intermetallic NdPd2Sn2 (space group I4/mmm), -3% axial strain along [100] at fixed cross-section
functional: HSEsol
remark: doubtful
electronic DOS in a window of about ±0.2 eV centered on the Fermi energy: 0.436 states/eV per atom
spin polarisation near the Fermi level: -4.99 %

titanium chloride TiCl$_{3}$, two-dimensional structure
functional: DFT-PBEsol
workfunction: 5.12 eV

intermetallic Pd$_{5}$Ag$_{4}$ (space group I4/mmm)
functional: DFT-PBEsol
volume: 15.4 Å³ per atom

cesium iron fluoride Cs$_{2}$FeF$_{6}$ (space group P$\bar{3}$m1), collinear AFM, moments changing sign from one (10$\bar{1}$0) plane to the next
functional: DFT-r2SCAN
maximum site-projected spin moment: 3.609 Bohr magnetons

Nb5Se4 (space group I4/m), on the lattice of Hf5Se4
functional: DFT-r2SCAN
second-order elastic constant C$_{33}$: 114.5 GPa
second-order elastic constant C$_{44}$: 52.90 GPa
ν (Hill average): 0.144
longitudinal wave speed c$_{L}$ in a polycrystal: 3.945 km s⁻¹
shear sound speed (polycrystalline): 2.545 km s⁻¹
elastic-constant Debye temperature T$_{D}$: 300.5 K
measured: unstrained Nb5Se4 (I4/m): Debye temperature = 298 K (polycrystal, calorimetric, low-temperature heat capacity)

CSe2 (space group Pa-3)
functional: optB88-vdW
computed band gap: 2.27 eV

ludlockite Fe$_{4}$PbAs$_{10}$O$_{22}$, under biaxial strain of +0.5% in the (001) plane
functional: DFT-r2SCAN
remark: not the ground state
total magnetic moment per atom: 0.54 Bohr magnetons per atom

LiY2Cu2 (space group P4/mbm), at 4 GPa
functional: HISS
computed band gap: 0.00 eV

Pd3WSSe4 (space group P3m1)
functional: PET-MAD-S 1.6 (machine-learned potential)
remark: doubtful: it includes the strain energy of another functional's geometry
enthalpy of formation: 0.02 eV/atom

cesium silver rhodium chloride Cs$_{2}$AgRhCl$_{6}$ (space group Fm$\bar{3}$m)
functional: DFT-HSE06
volume: 27.1 Å³ per atom

C12H12Br2Cl2AuN2 (space group P-1, #2), uniaxial strain ∥ [100]: +2.4%
functional: r2SCAN+D3(BJ)
electronic DOS in a window of about ±0.4 eV centered on the Fermi energy: 0.091 states/eV per atom

HfTi2Pt4Sb4 (space group Ama2)
functional: DFT-HSE06
computed band gap: 1.36 eV

W$_{2}$La$_{8}$Te$_{4}$SeS (space group C2/m), fixed La$_{8}$Sb$_{2}$Te$_{4}$SeS cell
functional: DFT-PBEsol
elastic-constant Debye temperature T$_{D}$: 197.6 K

Zn$_{2}$Si$_{2}$Bi$_{3}$Sb (space group C2)
functional: DFT-r2SCAN
remark: without LO-TO splitting
ω$_{max}$(Γ): 315 cm⁻¹

intermetallic PdAg$_{2}$Sn$_{4}$ (space group C2/m)
functional: PET-OMat-S (machine-learned potential)
min. optical phonon freq. at Γ (imag. as negative): 42.99 cm⁻¹

ScLuGe$_{2}$O$_{7}$ (space group C2)
functional: HSEsol
computed smallest direct gap: 5.759 eV
reciprocal of the direction-averaged inverse hole effective mass: 2.011 m₀

intermetallic Cu$_{4}$Al (space group P2$_{1}$3)
functional: LAK
remark: doubtful
electronic DOS in a window of about ±0.4 eV centered on the Fermi energy: 0.281 states/eV per atom

Rh3Co4Ni (space group Pm)
functional: PBEsol+DMFT
largest lasting magnetic moment of any d shell in the paramagnetic regime: 0.927 Bohr magnetons
max. instantaneous d moment: 1.706 Bohr magnetons
QP mass enhancement: 2.103

Ba3Pb5O8 (space group I4mm)
functional: DFT-PBEsol
computed band gap: 1.65 eV

YHg2Al2 (space group I4/mmm)
functional: PET-MAD-S 1.6 (machine-learned potential)
G$_{VRH}$: 28.58 GPa
VRH-averaged elastic modulus E: 77.50 GPa
second-order elastic constant C$_{11}$: 124.9 GPa
second-order elastic constant C$_{12}$: 59.62 GPa
second-order elastic constant C$_{13}$: 76.80 GPa
second-order elastic constant C$_{33}$: 136.9 GPa

Mo$_{2}$WS$_{2}$Te$_{4}$ (space group P3m1), uniaxial strain ∥ [11$\bar{2}$0]: -1%
functional: r2SCAN+D3(BJ)
E$_{strain}$: 1.221 meV per atom
uniaxial stress (tension positive): -1.582 GPa

ordered Hf$_{0.5}$Zr$_{0.5}$N (space group R$\bar{3}$m)
functional: revTPSS
remark: doubtful: it includes the strain energy of another functional's geometry
enthalpy of formation: -1.88 eV/atom

Mg2LaSbO6 (space group R3)
functional: SevenNet-0 (machine-learned potential)
volume: 12.7 Å³ per atom

SmAg2Zn (space group R-3m)
functional: DFT-HSE06
total magnetic moment per atom: 1.46 Bohr magnetons per atom

double perovskite La$_{2}$MgGeO$_{6}$
functional: DFT (LDA)
computed band gap: 4.42 eV

intermetallic MnFeCo$_{3}$Ni$_{3}$ (space group Cccm), under biaxial strain of +2% in the (001) plane
functional: DFT-PBEsol
total magnetic moment per atom: 1.42 Bohr magnetons per atom

W2N3 (space group P63/mmc), at 1.5 GPa
functional: r2SCAN+D3(BJ)
unit-cell edge length a: 2.884 Å
c-axis length: 15.20 Å
density ρ: 12.43 g/cc
average distance from each atom to its closest neighbor: 2.042 Å
shortest bond length from W to its first coordination sphere: 2.000 Å
largest W–ligand distance in the first coordination shell: 2.212 Å
measured: W2N3 (P63/mmc) at ambient pressure: a = 2.89, c = 15.286 Å

molybdenum zirconium nitride MoZrN$_{2}$ (space group P$\bar{6}$m2)
functional: DFT-r2SCAN
remark: doubtful
mean Fermi velocity ⟨v$_{F}$⟩: 2.573 10⁵ m/s

intermetallic Fe$_{4}$Co$_{3}$ (space group I4/mmm)
functional: SevenNet-0 (machine-learned potential)
remark: without LO-TO splitting
ω$_{max}$(Γ): 207 cm⁻¹

intermetallic TiMnCo$_{4}$ (space group F$\bar{4}$3m)
functional: MACE-MPA-0 (machine-learned potential)
volume: 12.3 Å³ per atom

copper indium sulfide Cu$_{3}$InS$_{6}$ (space group Cmmm)
functional: MACE-MPA-0 (machine-learned potential)
remark: doubtful: it relaxed to a cell whose proportions differ from the given one's by over 8%
enthalpy of formation: -0.08 eV/atom

SrPdBr6 (space group R-3)
functional: DFT-HSE06
second-order elastic constant C$_{33}$: 37.35 GPa
second-order elastic constant C$_{44}$: 11.20 GPa
shear sound speed (polycrystalline): 1.358 km s⁻¹
elastic-constant Debye temperature T$_{D}$: 143.6 K